Formula; Symmetry; System; Functional; Volume [Å³ per atom]; measured
beta-magnesium molybdate; -; +4.5% uniaxial deformation along [100]; DFT (r2SCAN); 14; unstrained MgMoO4 (C2/m): volume 13.23 Å³/atom (293 K, diffraction)
Pb3CdSe2Te2; R-3m, no. 166; (11-20)-plane biaxial strain: +1.5%; PET-MAD-S 1.6 (machine-learned potential); 31; -